{"formula": "IrPt", "sg": "R-3m", "case": "+1.5% biaxial strain in the (10-10) plane", "xc": "DFT (r2SCAN)", "density of states within about 0.2 eV of the Fermi level [states/eV per atom]": 1.330, "mean Fermi velocity [10⁵ m/s]": 4.775, "energy relative to the unstrained cell [meV/atom]": 10.23, "mean in-plane stress, positive in tension [GPa]": 7.070}
{"formula": "Ga5AsSb4", "sg": "P4/mmm", "xc": "LAK", "density of states within about 0.2 eV of the Fermi level [states/eV per atom]": 0.435}
{"formula": "Co2FeNi", "sg": "No. 123", "xc": "DFT (PBE)", "density of states within about 0.2 eV of the Fermi level [states/eV per atom]": 0.886, "mean Fermi velocity [10⁵ m/s]": 3.136, "spin polarisation near the Fermi level [%]": -60.98, "largest spin moment on one atom [μB]": 2.659}
{"formula": "BiC2GaSc6", "sg": "No. 123", "xc": "TPSS", "density of states within about 0.2 eV of the Fermi level [states/eV per atom]": 0.498}
{"formula": "MoSSe3Ti", "sg": "No. 156", "xc": "rev-vdW-DF2", "density of states within about 0.2 eV of the Fermi level [states/eV per atom]": 0.193}
{"formula": "HfSeTe", "sg": "No. 164", "xc": "DFT (LDA)", "density of states within about 0.2 eV of the Fermi level [states/eV per atom]": 0.316}
{"formula": "Cd2Co3N2Ni3", "sg": "No. 47", "case": "+4.5% axial strain along [100] at fixed cross-section", "xc": "DFT (PBE)", "density of states within about 0.2 eV of the Fermi level [states/eV per atom]": 0.873, "spin polarisation near the Fermi level [%]": -56.13, "largest spin moment on one atom [μB]": 1.175}
{"formula": "ReTaV", "sg": "No. 74", "case": "+2% axial strain along [001] at fixed cross-section", "xc": "DFT (PBE)", "density of states within about 0.2 eV of the Fermi level [states/eV per atom]": 0.919}
{"formula": "SiTeTi", "case": "2D sheet, same cell size and shape as ZrSiTe", "xc": "SCAN", "density of states within about 0.2 eV of the Fermi level [states/eV per atom]": 0.357}
{"formula": "AuCuSn8", "sg": "C222", "case": "+2% uniaxial strain along [100], other dimensions held", "xc": "optB88-vdW", "remark": "doubtful", "density of states within about 0.2 eV of the Fermi level [states/eV per atom]": 0.546}
{"formula": "niobium phosphide", "sg": "No. 62", "case": "biaxially strained by +1.2% in the (100) plane", "xc": "DFT (PBEsol)", "density of states within about 0.2 eV of the Fermi level [states/eV per atom]": 0.389, "energy relative to the unstrained cell [meV/atom]": 3.785, "mean in-plane stress, positive in tension [GPa]": 3.443}
{"formula": "GaGe", "sg": "No. 216", "case": "same cell size and shape as SnGe", "xc": "vdW-DF-cx", "density of states within about 0.2 eV of the Fermi level [states/eV per atom]": 0.754, "mean Fermi velocity [10⁵ m/s]": 5.974}
{"formula": "B2 nickel monoaluminide", "xc": "DFT (PBE)", "density of states within about 0.2 eV of the Fermi level [states/eV per atom]": 0.423, "mean Fermi velocity [10⁵ m/s]": 6.947, "shear modulus (Hill average) [GPa]": 72.16, "Young's modulus (Hill average) [GPa]": 188.2, "elastic constant C11 [GPa]": 205.9, "elastic constant C12 [GPa]": 136.8, "expt.": "shear modulus 71.5 GPa (polycrystal, 295 K), Young's modulus 190 GPa, C11 199 GPa, C12 137 GPa"}
{"formula": "B2 AuZn", "sg": "No. 221", "xc": "vdW-DF", "density of states within about 0.2 eV of the Fermi level [states/eV per atom]": 0.245, "mean Fermi velocity [10⁵ m/s]": 14.97}
{"formula": "γ-titanium monohydride", "sg": "No. 131", "case": "under an applied pressure of 5 GPa", "xc": "MS2", "density of states within about 0.2 eV of the Fermi level [states/eV per atom]": 0.476, "mean Fermi velocity [10⁵ m/s]": 2.871}
{"formula": "CrTiN2", "sg": "P4/mmm", "case": "-3% uniaxial strain along [001], other dimensions held", "xc": "DFT (PBE)", "density of states within about 0.2 eV of the Fermi level [states/eV per atom]": 0.345, "mean Fermi velocity [10⁵ m/s]": 5.260, "spin polarisation near the Fermi level [%]": -10.88, "largest spin moment on one atom [μB]": 2.241, "energy relative to the unstrained cell [meV/atom]": 18.61, "uniaxial stress, positive in tension [GPa]": -21.50}